DFT results

compound	symmetry	system	expt.	method	remark	result
Ba2MnMoO6	Fm-3m	-	ordered moment 4.04 μB (cubic rock-salt-ordered double perovskite, powder, for Mn, neutron diffraction)	GGA-PBEsol	-	highest spin magnetic moment among all atomic sites 3.544 μB
monoclinic LaYTa2O8	C2	-	-	LAK	-	calculated direct band gap 4.913 eV
cubic Mg2AgCd	Fm-3m	-	-	GGA-PBEsol	-	mean atomic volume 19 Å³ per atom
Y6ScInN8	P2/m	-	-	optB88-vdW	-	m_e* 0.24 mₑ
SiGe	P-6m2	-1.5% biaxial strain in the (10-10) plane, other dimensions held	Si0.5Ge0.5 (alloy, amorphous): optical gap 1.45 eV (film, hydrogenated a-Si,Ge:H, about 50 at.% Ge, glow discharge, Tauc plot)	GW (G0W0@PBE)	-	calculated energy band gap 0.7 eV
tetragonal BaSrZr2O6	P4/mmm	+0.75% biaxial strain in the (001) plane	-	GGA-PBE	-	calculated direct band gap 3.449 eV
tetragonal HfZrO4	I-42m	-	-	LAK	doubtful: it includes the strain energy of another functional's geometry	total-energy difference E − E(ordered Pmmn) -0.519 meV/atom
Li2Mg3As2Te	P4/mmm	on the lattice of Li2Mg3As2Se	-	r2SCAN+D3(BJ)	-	calculated energy band gap 0.0 eV
trigonal GeBiSb3Se7	P3m1	-	-	LDA	-	heat of formation -0.2 eV/atom
cubic SnSiO4	F-43m	-	-	SCAN	-	m_e* 0.49 mₑ
B2 MnRh	-	-	-	GGA-PBE	-	DOS near E_F (about ±0.2 eV) 0.818 states/eV per atom; spin polarization P close to the Fermi level 79.68 %; Voigt–Reuss–Hill shear modulus 85.90 GPa; modulus of elasticity (Hill average) 223.0 GPa; C11 266.3 GPa; C12 142.5 GPa
monoclinic Na3Co3GeO8	P2/m	-	-	SevenNet-l3i5 (machine-learned potential)	-	Voigt–Reuss–Hill shear modulus 43.72 GPa; modulus of elasticity (Hill average) 115.8 GPa; ν_H 0.324; aggregate compressional wave velocity V_P 5.980 km/s; shear sound speed (polycrystalline) 3.050 km/s; Θ_D (elastic) 464.4 K
monoclinic LiAg3Cl4	C2/m	-	-	MACE-MPA-0 (machine-learned potential)	-	lowest zone-center optical phonon frequency (negative if imaginary) 16.61 cm^-1
tetragonal Pb3Sn2ZnS6	P4mm	at 1 GPa	-	PET-OMat-S (machine-learned potential)	-	mean atomic volume 25 Å³ per atom
tetragonal HfCrN2	P4/mmm	-	-	SevenNet-l3i5 (machine-learned potential)	-	heat of formation -1.1 eV/atom
ilmenite CdSnO3	-	-	band gap 3.07 eV (ilmenite)	HSE	-	calculated energy band gap 2.7 eV